Computed values

Task: estimate the r2SCAN+rVV10 result for alpha-CW2 (P-3m1).
Answer: mean atomic volume 12.5 A^3/atom

Q: What does DFT (r2SCAN) give for ZrTa3CrN5 (R3m, No. 160)?
A: The mean atomic volume is 10.6 A^3/atom.

Task: estimate the DFT (r2SCAN) result for TiNbRu2Co2 (Imm2, No. 44) (+1.5% biaxial strain in the (010) plane).
Answer: mean atomic volume 13.9 A^3/atom

Q: What does DFT-PBEsol give for CuAlTe2 (copper aluminum ditelluride) (I-42d, No. 122)?
A: The mean atomic volume is 26.9 A^3/atom.

Q: What does DFT (LDA) give for Al2CuAgO4 (P-6m2)?
A: The mean atomic volume is 10.2 A^3/atom.

Task: estimate the rev-vdW-DF2 result for Ac4SiGeI4 (P2/m, No. 10) (+1.2% biaxial strain in the (001) plane).
Answer: mean atomic volume 41.2 A^3/atom

Q: What does rigid-ion Morse (force field) give for BaAl2SnO6 (P4/mmm, No. 123) (at 12 GPa)?
A: The mean atomic volume is 10.2 A^3/atom.

Q: What does HSE03 give for MnCo2Pt9 (P4/mmm, No. 123)?
A: The mean atomic volume is 14.8 A^3/atom.

Q: What does r2SCAN-L give for WAlO4 (Cmmm, No. 65)?
A: The mean atomic volume is 10.0 A^3/atom.
In experiments on WAlO4 (C2/m), the volume is 9.78 Å³/atom (diffraction).

Task: estimate the PET-OMat-S (machine-learned potential) result for BaSrSi4 (P6/mmm, No. 191).
Answer: mean atomic volume 24.2 A^3/atom

Task: estimate the MACE-MPA-0+D3(BJ) (machine-learned potential) result for InSeCl7 (P1, No. 1) (at 2 GPa).
Answer: mean atomic volume 25.7 A^3/atom

Q: What does DFT-PBEsol give for YCu4Al2 (I4/mmm) (-2.4% biaxial strain in the (001) plane)?
A: The mean atomic volume is 14.1 A^3/atom.

Task: estimate the DFT-PBEsol result for TaMoAsP (Imm2).
Answer: mean atomic volume 15.6 A^3/atom

Q: What does mBEEF give for GdH3 (P63/mmc) (+2% biaxial strain in the (0001) plane)?
A: The mean atomic volume is 10.5 A^3/atom.
Experiment gives unstrained GdH3 (P-3c1) a volume of 10.13 Å³/atom (diffraction).

Q: What does DFT-PBEsol give for Nb5Mn4Co (P4/mmm, No. 123)?
A: The mean atomic volume is 13.9 A^3/atom.

Task: estimate the DFT-PBEsol result for ZrV2C (Cmcm).
Answer: mean atomic volume 12.5 A^3/atom